When Nb3W2Mo2 [Fmm2] is calculated with PET-OMat-S (machine-learned potential) (remark: without LO-TO splitting), the highest zone-center phonon is 239 cm-1. When CdHgZn2Te4 [Cm] is calculated with PET-MAD-S 1.6 (machine-learned potential) (remark: without LO-TO splitting), the highest zone-center phonon is 175 cm-1. When rock-salt PbTe [Fm-3m] (-2.4% uniaxial strain along [001]) is calculated with CHGNet 0.3.0 (machine-learned potential) (remark: without LO-TO splitting), the highest zone-center phonon is 47 cm-1. In experiments on unstrained PbTe (rocksalt, Fm-3m), the highest zone-centre phonon is 25.81 cm⁻¹ (single crystal, 100 K, inelastic neutron scattering). We ran MACE-MPA-0 (machine-learned potential) on Sn2InTaO6 [P4/mmm] (remark: without LO-TO splitting) and found that its highest zone-center phonon is 714 cm-1. When Al6N5As [Pm, #6] is calculated with PET-OMAD-S (machine-learned potential) (remark: without LO-TO splitting), the highest zone-center phonon is 749 cm-1. When a sheet of WSe2 is calculated with GGA-PBEsol (remark: without LO-TO splitting), the highest zone-center phonon is 309 cm-1. When CuAu-ordered Ga2SbAs [P-4m2, #115] ((110) in-plane biaxial strain of +1.6%, no out-of-plane cell relaxation) is calculated with GGA-PBE (remark: without LO-TO splitting), the highest zone-center phonon is 223 cm-1. We ran PET-OMat-S (machine-learned potential) on NiHfSi [F-43m, #216] ((001) in-plane biaxial strain of -2.25%) (remark: without LO-TO splitting) and found that its highest zone-center phonon is 337 cm-1. When Na4SbTaAs4 [I222, #23] is calculated with PET-MAD-S 1.6 (machine-learned potential) (remark: without LO-TO splitting), the highest zone-center phonon is 259 cm-1. When cubic NbC ((001) in-plane biaxial strain of +1.5%) is calculated with PET-OMat-S (machine-learned potential) (remark: without LO-TO splitting), the highest zone-center phonon is 497 cm-1. When unstrained NbC (Fm-3m) is measured, the zone-centre TO phonon is 17 THz (zone-centre optical mode, TO and LO not distinguished). When InGaN2 [R-3m, #166] is calculated with GGA-PBEsol (remark: without LO-TO splitting), the highest zone-center phonon is 562 cm-1. We ran MACE-MPA-0 (machine-learned potential) on spinel Sc2ZnO4 (remark: without LO-TO splitting) and found that its highest zone-center phonon is 603 cm-1.